Simulation summary

Task: estimate the DFT-PBEsol result for Ba1 Mg1 Pd1 Sr1(11-20) surface (space group R3m) (6.9 Å thin film).
Answer: calculated electronic band gap 0.00 eV

Q: What does DFT-r2SCAN give for the (110) surface of InNiGe (space group F-43m) (6.3 Å film)?
A: The calculated electronic band gap is 0.00 eV.

Q: What does DFT-HSE06 give for a (100)-oriented film of Ge2 La1 Pd1 Si1 (approximately 11 Å thick, indexed in the unit cell of the ordered structure)?
A: The calculated electronic band gap is 0.00 eV.

Task: estimate the DFT-HSE06 result for Cu1 Mg3 Y3 Zn2(10-10) surface (space group P-62m) (19.2 Å thin film).
Answer: calculated electronic band gap 0.00 eV

Q: What does DFT-HSE06 give for Ag1 Cu1 In8 Ni2(110) surface (space group P422) (4.6 Å thin film)?
A: The calculated electronic band gap is 0.00 eV.

Q: What does DFT-HSE06 give for Al1 Pd2 Zr3(101) surface (space group P4/mmm) (11.7 Å thin film)?
A: The calculated electronic band gap is 0.00 eV.

Task: estimate the DFT-r2SCAN result for Hg1 Mg2 S3 Sn1 Te1 (space group Imm2).
Answer: calculated electronic band gap 0.00 eV

Q: What does HISS+SOC give for Fe1 Nb1 Sc1 Si2 (space group C2/m)?
A: The calculated electronic band gap is 0.00 eV.

Q: What does HSE12s give for Al1 As1 C2 Nb4(11-20) surface (space group P-6m2) (6.4 Å thin film)?
A: The calculated electronic band gap is 0.00 eV.

Task: estimate the DFT-PBEsol result for a (001) slab of vanadium tetraphosphide (VP4) (space group C2/c) (8.1 Å thin film).
Answer: calculated electronic band gap 0.00 eV

Q: What does HISS give for a (10-10)-oriented film of Sb2 Te1 Y3 (roughly 11 Å in thickness, corresponding to a {211} face of the cubic parent)?
A: The calculated electronic band gap is 0.00 eV.

Q: What does DFT-HSE06 give for Ga2 S1 Se1 Te1(010) surface (space group Cc) (6.9 Å thin film)?
A: The calculated electronic band gap is 1.94 eV.

Task: estimate the DFT-HSE06 result for Ga3 N2 P1(11-20) surface (space group P3m1) (8.5 Å thin film).
Answer: calculated electronic band gap 1.28 eV

Q: What does DFT-r2SCAN give for Ga2 In2 S1 Te3 (space group R3m)?
A: The calculated electronic band gap is 0.00 eV.

Q: What does r²SCAN+rVV10 give for Hf2 Ni3 (space group Cmce)?
A: The calculated electronic band gap is 0.00 eV.

Q: What does DFT-HSE06 give for Ag1 Al3 Pd1 (space group P3m1)?
A: The calculated electronic band gap is 0.00 eV.

Task: estimate the DFT-r2SCAN result for Ag1 Al1 Ba1 Ge2 (space group I-4m2).
Answer: calculated electronic band gap 0.00 eV

Task: estimate the DFT-HSE06 result for Sb1 Te1 Y2(11-20) surface (space group R-3m) (8.6 Å thin film).
Answer: calculated electronic band gap 0.00 eV

Task: estimate the DFT-r2SCAN result for the (110) surface of TiTa2C2 (space group C2/c) (13.3 Å film).
Answer: calculated electronic band gap 0.00 eV

Q: What does PBE0-1/3 give for HfSe2 (space group R-3m)?
A: The calculated electronic band gap is 2.20 eV.
Experimentally, HfSe2 (1T octahedral layered, P-3m1) has a band gap of 1.13 eV.

Task: estimate the MS1 result for Br3 Cs2 Cu1 Fr2 (space group Cmmm).
Answer: calculated electronic band gap 2.54 eV

Q: What does DFT-r2SCAN give for Ca2 Ir2 Ni1(100) surface (space group Immm) (8.7 Å thin film)?
A: The calculated electronic band gap is 0.00 eV.

Task: estimate the HISS result for a sheet of ZrS2I2 (space group P-1) (1 layer).
Answer: calculated electronic band gap 2.78 eV

Task: estimate the DFT-PBEsol result for Ca2 Pd6 Sn1 (space group P-3m1).
Answer: calculated electronic band gap 0.00 eV